{"compound": "β-quartz beryllium fluoride", "method": "GGA-PBEsol", "me* [m0]": 0.67}
{"compound": "rhombohedral chromium(III) telluride (Cr2Te3)", "space_group": "#148", "method": "LDA", "total magnetic moment per atom [Bohr magnetons per atom]": 0.01, "observed": "CrTe1.5 (alloy, P-31c): saturation moment per atom = 0.72 μB (5 K, magnetisation isotherm)"}
{"compound": "MnCoTe2", "space_group": "P-3m1", "method": "GGA-PBE", "computed VBM–CBM gap [eV]": 0.00}
{"compound": "CsKHCl", "space_group": "P4mm", "system": "+1.2% uniaxial strain along [001]", "method": "optB88-vdW", "hole effective mass (harmonic mean over directions) [m0]": 1.319, "strain-induced change in total energy [meV/atom]": 0.369, "uniaxial stress (+ tensile, − compressive) [GPa]": 0.302}
{"compound": "SrSnTi2O6", "space_group": "Amm2", "method": "GGA-PBE", "volume [Å³ per atom]": 12.7}
{"compound": "trigonal ordered WS1.5Se0.5", "space_group": "#156", "system": "biaxially strained by +1% in the (0001) plane", "method": "PET-OMAD-S+D3(BJ) (machine-learned potential)", "volume [Å³ per atom]": 17.3}
{"compound": "orthorhombic TiNiAl2", "space_group": "#26", "method": "LDA", "DOS within ~0.2 eV of EF [states/eV per atom]": 0.771}
{"compound": "orthorhombic SnSi3CGe3", "space_group": "#25", "system": "biaxially strained by -3.6% in the (001) plane", "method": "PET-OMAD-S (machine-learned potential)", "volume [Å³ per atom]": 18.4}
{"compound": "trigonal Ti2HfCN2", "space_group": "#156", "system": "biaxially strained by +1% in the (0001) plane", "method": "GGA-PBE", "DOS within ~0.2 eV of EF [states/eV per atom]": 0.372, "strain-induced change in total energy [meV/atom]": 3.204, "mean in-plane stress (negative in compression) [GPa]": 5.084}
{"compound": "BaSrTi2O6", "space_group": "Amm2", "system": "+3% uniaxial strain along [010]", "method": "HSE", "computed VBM–CBM gap [eV]": 3.18, "observed": "BaSrTi2O6 (alloy, Pm-3m): band gap = 3.46 eV (film, optical absorption edge)"}
{"compound": "InTe", "space_group": "P-6m2", "system": "+0.75% biaxial strain in the (0001) plane", "method": "PBE0", "computed VBM–CBM gap [eV]": 1.30, "observed": "unstrained InTe (tetragonal TlSe-type, I4/mcm): band gap = 0.4 eV (77 K, scanning tunnelling spectroscopy)"}
{"compound": "monoclinic In6PAs4Sb", "space_group": "#6", "system": "biaxially strained by -2% in the (001) plane", "method": "r²SCAN", "length of lattice vector a [Å]": 7.385, "unit-cell parameter b [Å]": 4.261, "c-axis length [Å]": 10.79, "density [g/cm³]": 5.584, "average nearest-neighbor distance ⟨dNN⟩ [Å]": 2.608, "d_min(As–first shell) [Å]": 2.590}
{"compound": "orthorhombic zinc germanium nitride", "system": "(001) plane strained biaxially by +3%, remaining dimensions unchanged", "method": "GGA-PBE", "me* [m0]": 0.15}
{"compound": "NbN", "space_group": "Fm-3m", "method": "GGA-PBEsol", "elastic stiffness c44 [GPa]": 86.37, "polycrystalline Poisson's ratio ν (Hill average)": 0.309, "longitudinal wave velocity of the polycrystalline aggregate [km s⁻¹]": 7.932, "transverse sound velocity vt of the polycrystalline aggregate [km s⁻¹]": 4.170, "ΘD (elastic) [K]": 635.2, "observed": "C44 = 117 GPa (295 K, neutron scattering), Poisson's ratio = 0.26 (sound velocity), Debye temperature = 363 K (calorimetric, heat capacity); NbN (hexagonal epsilon-NbN, P63/mmc): longitudinal speed of sound = 8.77 km/s (ceramic, 300 K, ultrasonic interferometry), transverse speed of sound = 4.91 km/s (ceramic, 300 K, ultrasonic interferometry)"}
{"compound": "orthorhombic MnFePtCo5", "space_group": "#47", "system": "ε_[010] = -1%, uniaxial", "method": "GGA-PBE", "longest Pt bond length in the first coordination shell [Å]": 2.618, "strain averaged over the two transverse directions [%]": 0.321}
{"compound": "hexagonal ordered MoS1.5Te0.5", "space_group": "#187", "system": "biaxially strained by +2% in the (0001) plane", "method": "PBE+D3(BJ)", "volume [Å³ per atom]": 19.4}
{"compound": "cubic Pt7Cu", "space_group": "#225", "method": "GGA-PBE", "length of lattice vector a [Å]": 7.857, "density [g/cm³]": 19.57, "average nearest-neighbor distance ⟨dNN⟩ [Å]": 2.778, "observed": "a = 7.789 Å (diffraction), density = 19.958 g/cm³ (kitagohaite, Ca7Ge type, calculated from X-ray cell)"}
{"compound": "trigonal ZnCd2S2Se", "space_group": "#156", "method": "PET-OMat-S (machine-learned potential)", "remark": "without LO-TO splitting", "highest-frequency Γ mode without LO–TO splitting [cm⁻¹]": 301}
{"compound": "tetragonal ordered Ge0.5Si2.5N4", "space_group": "#82", "system": "biaxially strained by +1.6% in the (001) plane", "method": "HSE06@PBE", "computed Eg^dir [eV]": 5.071}
{"compound": "CdSnSe2", "space_group": "P4mm", "method": "rev-vdW-DF2", "volume [Å³ per atom]": 27.2}
{"compound": "trigonal MoVS3Se", "space_group": "#156", "system": "biaxially strained by -1.2% in the (0001) plane", "method": "PBE+D3(BJ)", "strain perpendicular to the (0001) plane [%]": 0.473}
{"compound": "thortveitite-type Mg2As2O7", "space_group": "C2/m", "method": "PBE0", "computed VBM–CBM gap [eV]": 5.89}
{"compound": "trigonal hafnium disulfide (HfS2)", "space_group": "#164", "system": "in the HfSe2 lattice", "method": "PBE+D3(BJ)", "average nearest-neighbor distance ⟨dNN⟩ [Å]": 2.571, "average distance from the S site to its 3 nearest neighbors [Å]": 2.571}
{"compound": "cubic perovskite BaRuO3", "space_group": "Pm-3m", "system": "at 8 GPa", "method": "HSEsol", "total magnetic moment per atom [Bohr magnetons per atom]": 0.40, "observed": "BaRuO3 (3C cubic perovskite, Pm-3m) at ambient pressure: saturation moment per atom = 0.16 μB"}
{"compound": "trigonal PbAl2TiO6", "space_group": "#164", "method": "WC", "total magnetic moment per atom [Bohr magnetons per atom]": 0.00}
{"compound": "rhombohedral ScAl3O6", "space_group": "#146", "system": "in the ScGa3O6 lattice", "method": "GGA-PBE", "computed VBM–CBM gap [eV]": 4.46}
{"compound": "beta-silicon nitride", "system": "biaxially strained by +3.6% in the (0001) plane", "method": "GFN1-xTB (tight binding)", "strain-induced change in total energy [meV/atom]": 35.92, "mean in-plane stress (negative in compression) [GPa]": 13.56}
{"compound": "A15 Nb3Pb", "method": "GGA-PBEsol", "volume [Å³ per atom]": 18.6, "observed": "volume = 18.96 Å³/atom (diffraction)"}
{"compound": "orthorhombic TiNiGe", "space_group": "#62", "system": "3 GPa", "method": "r²SCAN", "volume [Å³ per atom]": 13.5}
{"compound": "monoclinic PtRu3GeSi3", "space_group": "#6", "method": "GGA-PBE", "DOS within ~0.2 eV of EF [states/eV per atom]": 0.466}
{"compound": "cubic zinc (Zn)", "space_group": "#225", "method": "GGA-PBE", "density [g/cm³]": 7.166, "average nearest-neighbor distance ⟨dNN⟩ [Å]": 2.777, "length of lattice vector a [Å]": 3.928, "average distance from the Zn site to its 12 nearest neighbors [Å]": 2.777, "observed": "Zn (hexagonal, P63/mmc): density = 7.133 g/cm³ (293 K)"}
{"compound": "rhombohedral ordered PbS0.5Se0.5", "space_group": "#166", "system": "(0001) plane strained biaxially by +1.5%, remaining dimensions unchanged", "method": "GGA-PBEsol", "frequency of the lowest Γ-point optical mode (negative values denote imaginary frequencies) [cm⁻¹]": 36.15}